F3 Lu1 [P-3m1], under uniaxial strain of -1.2% in the [0001] direction
functional: GW (G0W0@PBE)
remark: doubtful
calculated smallest direct gap: 7.534 eV

Al1 Fe1 Ni6 [P4/mmm]
functional: EAM (force field)
shear modulus (Hill average): 61.53 GPa
Young's modulus (Hill average): 161.2 GPa
elastic constant C11: 247.8 GPa
elastic constant C12: 56.20 GPa
elastic constant C13: 118.8 GPa
elastic constant C33: 185.7 GPa

Ni1 Pt2 Si4 Ti1 [Pm], biaxially strained by +2% in the (010) plane
functional: PBE
volume: 15.0 Å³ per atom

Ag1 Ga1 S1 Se1 [Pc], P1-type order, 50% pairs of dissimilar atoms
functional: r2SCAN
mean electron mass: 0.12 electron masses

Al1 La1 Lu2 O6 [P3m1]
functional: LAK
calculated band gap: 3.70 eV

As3 Sb1 Se1 Te5 [Cm]
functional: PBEsol
density: 6.441 g/cm³
mean distance to the nearest neighbour: 2.800 Å
lattice constant a: 19.37 Å
lattice constant b: 4.059 Å
lattice constant c: 7.036 Å
β of the conventional cell: 97.62 °

Al1 N3 Sc1 Y1 [C2/m]
functional: PET-OMAD-S (machine-learned potential)
volume: 11.5 Å³ per atom

cubic Laves phase LaAl2 [Fd-3m], at 3 GPa
functional: r2SCAN
density of states within about 0.2 eV of the Fermi level: 0.544 states/eV per atom

cubic perovskite CsPbBr3
functional: GLLB-SC
hole mass (harmonic mean over directions): 0.179 m_e
experiment: CsPbBr3 (Pnma): hole mass 0.24 m_e (single crystal, angle-resolved photoelectron spectroscopy)

As1 Os1 P1 Pb1 [P3m1]
functional: LDA
energy of formation: 0.27 eV per atom

wurtzite AlAs
functional: HSE06
calculated smallest direct gap: 2.522 eV
experiment: AlAs (F-43m): smallest direct gap 3.0 eV (300 K)

Al1 N2 Sc1 [P4/mmm]
functional: PET-MAD-S 1.6 (machine-learned potential)
volume: 10.0 Å³ per atom

Cd5 S7 Se1 Zn3 [P3m1]
functional: PET-OMat-S (machine-learned potential)
shear modulus (Hill average): 20.61 GPa
Young's modulus (Hill average): 54.99 GPa
elastic constant C11: 79.89 GPa
elastic constant C12: 42.03 GPa
elastic constant C13: 37.44 GPa
elastic constant C33: 105.5 GPa

Cd1 I2, sheet
functional: PBEsol
electron affinity: 3.85 eV

Bi3SbTe6 [R3m], -1% biaxial strain in the (0001) plane
functional: GFN1-xTB (tight binding)
energy relative to the unstrained cell: 1.100 meV/atom
mean in-plane stress, positive in tension: -0.585 GPa

Se1 Te1 Zn2 [P3m1]
functional: PBEsol
calculated smallest direct gap: 0.727 eV
experiment: ZnSe0.5Te0.5 (alloy, F-43m): band gap 2.12 eV

Cr2Pt2SnSb [R3m]
functional: PET-OMat-S (machine-learned potential)
remark: not the ground state
bulk modulus: 114 GPa

Si1 Sn1 [C2/c], biaxially strained by +1% in the (001) plane
functional: MACE-MPA-0 (machine-learned potential)
volume: 27.4 Å³ per atom

Al1 Ca2 O6 Ta1 [P4/mmm], lattice parameters set to Pb2AlTaO6 values
functional: PBE
mean distance to the nearest neighbour: 2.096 Å
mean distance from the Ca site to its 12 nearest neighbours: 2.827 Å

tetragonal PbO
functional: LDA
lowest optical phonon at the zone centre (negative if imaginary): 87.15 cm⁻¹

O2 Sn1, sheet, +2% in-plane uniaxial strain perpendicular to the shortest lattice vector
functional: PBEsol
ionization potential: 8.33 eV

As3 Cd2 I3 Si2 [Cm]
functional: rev-vdW-DF2
energy of formation: -0.17 eV per atom

monoclinic HfO2 [P21/c], biaxially strained by -1% in the (001) plane
functional: HSE06@PBE
calculated smallest direct gap: 5.961 eV
experiment: unstrained HfO2 (monoclinic, P21/c): smallest direct gap 5.61 eV (powder, 300 K, diffuse reflectance)

Ni1 O6 P2 [P-31m]
functional: PBEsol
remark: not the ground state
volume: 8.4 Å³ per atom

trigonal Se
functional: PBE
calculated band gap: 1.00 eV
experiment: band gap 1.8 eV (298 K)

Co3 Ni1 Si8 [Pm-3m], at p = 8 GPa
functional: PBEsol
density of states within about 0.4 eV of the Fermi level: 0.278 states/eV per atom

Ge1 O2 [Pa-3], at p = 3 GPa
functional: PBEsol
volume: 8.6 Å³ per atom
experiment: Ge1 O2 (P42/mnm) at ambient pressure: volume 9.23 Å³/atom (diffraction)

Cd1 Mg1 S1 Se1 [P3m1], under uniaxial strain of +1.2% in the [11-20] direction
functional: PBEsol
mean transverse strain: -0.443 %

Mo1 S1 Se1 [P3m1], biaxially strained by +1% in the (0001) plane
functional: GFN1-xTB (tight binding)
remark: doubtful: it relaxed to a cell whose proportions differ from the given one's by over 8%
volume: 19.3 Å³ per atom

AuCu3-type ScIn3 [Pm-3m]
functional: WC
remark: doubtful
mean Fermi velocity: 5.763 10⁵ m/s

sphalerite-type CdSe, at p = 8 GPa
functional: Stillinger-Weber (force field)
remark: without LO-TO splitting
top optical phonon: 289 cm⁻¹
experiment: CdSe (zincblende, F-43m) at ambient pressure: zone-centre TO phonon 169 cm⁻¹ (300 K)

O6 Sc1 Sr2 Ta1 [Pmm2], under uniaxial strain of +0.5% in the [100] direction
functional: PBE
mean transverse strain: -0.115 %